Simulation summary

[DFT-PBEsol] hexagonal PdCo intermetallic (P-6m2) (remark: doubtful: it includes the strain energy of another functional's geometry): ΔEf = 0.13 eV/atom
[DFT-PBEsol] delta3-MoN, uniaxial [0001] strain of -4.5%, laterally clamped (remark: doubtful: the average over energy may be far from the value at the Fermi level itself, and can even change the other way): mean density of states in a window of roughly ±0.4 eV centred on EF = 0.362 states/eV per atom
[DFT (LDA)] Sc2SbFeO6 (Cm) (remark: doubtful): directionally averaged hole effective mass (harmonic mean) = 1.476 m_0
[PET-OMAD-S (machine-learned potential)] monoclinic Y2Sc3N5 (yttrium scandium nitride) (C2/m): volume = 12.4 Å³ per atom
[PBE+U] Cs4Mn2O5 (Cm): volume = 30.8 Å³ per atom
[PBE0@PBE] LaYO3 (P-3m1), -3% biaxial strain in the (0001) plane: calculated lowest direct band-gap energy E_dir = 6.679 eV
[DFT-PBEsol] cubic CoMo intermetallic (Pm-3m) (remark: not the ground state): ΔEf = 0.31 eV/atom
[DFT (r2SCAN)] Hf3CN2 (C2/m), C2/m order with 44% unlike pairs: lattice constant a = 10.69 Å, b = 3.222 Å, c-axis length = 9.106 Å, theoretical density = 13.48 g/cm3, mean NN distance = 2.253 Å, conventional unit-cell parameter β = 115.3 °
[DFT (LDA)] Pb2SnGeS4, sheet: ΔEf = -0.45 eV/atom
[PET-OMAD-S (machine-learned potential)] α-Si3N4 (P31c), uniaxial [11-20] strain of -1.5%, laterally clamped: strain energy = 2.912 meV/atom, uniaxial stress σ (positive in tension) = -5.978 GPa
[GFN1-xTB (tight binding)] 6H-SiC (P63mc), +5.4% shear strain between [11-20] and [0001]: electron effective mass = 0.65 m_0 [experiment: unstrained SiC (6H, P63mc): electron mass 0.69 m_e]
[HSE06@PBE] double perovskite Ba2YNbO6, biaxial ε∥ = +1%, (111) plane: calculated lowest direct band-gap energy E_dir = 4.800 eV [experiment: unstrained Ba2YNbO6 (Fm-3m): band gap 3.8 eV (powder, diffuse reflectance)]